First-principles data

calcium hafnium zirconium antimonide Ca2HfZrSb4 (No. 10)
functional: PET-OMat-S (machine-learned potential)
average volume per atom: 28.2 Å³ per atom

Bi2 Ge1 O5 (No. 36), +2% biaxial strain parallel to (001)
functional: PET-MAD-S 1.6 (machine-learned potential)
average volume per atom: 15.2 Å³ per atom
experiment: unstrained Bi2 Ge1 O5 (Cmc21): volume = 14.46 Å³/atom (diffraction)

YMoGa (P4/nmm)
functional: hybrid DFT (HSE06)
average volume per atom: 20.1 Å³ per atom

hafnium titanium selenide HfTiSe4 (No. 10), P = 2 GPa
functional: HSE06+D3(BJ)
average volume per atom: 21.1 Å³ per atom

KRbRuS2Cl4 (I-4m2)
functional: r²SCAN+D3(BJ)
average volume per atom: 24.9 Å³ per atom

Mg2 S4 Te1 Zn3 (No. 160)
functional: DFT (LDA)
average volume per atom: 21.8 Å³ per atom

2H-Ge, initial structure: lonsdaleite
functional: PET-OMAD-S (machine-learned potential)
average volume per atom: 22.8 Å³ per atom
experiment: Ge (Fd-3m): volume = 22.63 Å³/atom (298 K, diffraction)

H4 La4 S2 Se1 Te1 (No. 12), +2.4% biaxial strain parallel to (001)
functional: mBEEF
average volume per atom: 20.5 Å³ per atom

Cs4 Se1 Te1 (No. 123)
functional: vdW-DF-cx
average volume per atom: 51.6 Å³ per atom

As2 Ga1 In3 N2 (No. 38)
functional: vdW-DF2
average volume per atom: 22.7 Å³ per atom

AuCu4Sn (F-43m)
functional: HSEsol
average volume per atom: 13.9 Å³ per atom

aluminum gallium nitride AlGaN2 (No. 160), -1.6% biaxial strain parallel to (0001)
functional: DFT (r2SCAN)
average volume per atom: 10.6 Å³ per atom

wurtzite ZnSe (P63mc), +1% uniaxial strain along [11-20]
functional: DFT (r2SCAN)
average volume per atom: 22.9 Å³ per atom
experiment: unstrained ZnSe (P63mc): volume = 22.39 Å³/atom (diffraction)

KGaSnS4 (I-4), -1.5% biaxial strain in the (001) plane
functional: DFT (r2SCAN)
average volume per atom: 28.1 Å³ per atom

C3 Si2 Ti1 (No. 156), P = 10 GPa
functional: TM
average volume per atom: 10.7 Å³ per atom

delafossite AgAlO2 (No. 166)
functional: SG4
average volume per atom: 10.9 Å³ per atom
experiment: AgAlO2 (P63/mmc): volume = 11.09 Å³/atom (diffraction)

calcium cadmium zinc selenide CaCd2ZnSe4 (No. 160), P = 4 GPa
functional: DFT (PBEsol)
average volume per atom: 26.1 Å³ per atom

yttrium gallium aluminum nitride YGaAl3N5 (No. 44), +1% biaxial strain parallel to (100)
functional: SevenNet-l3i5 (machine-learned potential)
average volume per atom: 12.4 Å³ per atom

Sn2GeSi2 (R-3m), +0.8% biaxial strain in the (0001) plane
functional: DFT (PBEsol)
average volume per atom: 26.2 Å³ per atom

MgYPdSi2 (F222)
functional: DFT (PBEsol)
average volume per atom: 17.4 Å³ per atom

Ag2 Cd1 Ge1 Se2 Te2 (No. 5), -1.5% biaxial strain parallel to (100)
functional: PET-OMAD-S (machine-learned potential)
average volume per atom: 28.0 Å³ per atom

Cs2BaCd2O4 (C2/m)
functional: MACE-MPA-0+D3(BJ) (machine-learned potential)
average volume per atom: 23.1 Å³ per atom

In2AsSb (Pmm2)
functional: DFT (PBEsol)
average volume per atom: 31.3 Å³ per atom

Ru-Pt compound RuPt3 (No. 221)
functional: DFT (r2SCAN)
average volume per atom: 14.9 Å³ per atom

indium zirconium telluride InZrTe (No. 129)
functional: DFT (r2SCAN)
average volume per atom: 30.2 Å³ per atom

Pd-Zn compound Pd5Zn (No. 12)
functional: hybrid DFT (HSE06)
average volume per atom: 14.7 Å³ per atom

V-Mo compound V3Mo (No. 12)
functional: SOGGA
average volume per atom: 13.5 Å³ per atom

Ni-Pt-Pd-Bi compound NiPtPd8Bi2 (No. 12), P = 1.5 GPa
functional: r²SCAN+SOC
average volume per atom: 15.9 Å³ per atom

aluminum telluride Al2Te5 (No. 36), -1% biaxial strain parallel to (001)
functional: DFT (LDA)
average volume per atom: 30.8 Å³ per atom

arsenopyrite-type IrN2
functional: hybrid DFT (HSE06)
average volume per atom: 9.0 Å³ per atom

Ti2NbZn3 (P4/mmm)
functional: SevenNet-0 (machine-learned potential)
average volume per atom: 15.6 Å³ per atom

Ru-Ni-Ag-Al compound RuNi2AgAl4 (No. 123)
functional: TM
average volume per atom: 13.1 Å³ per atom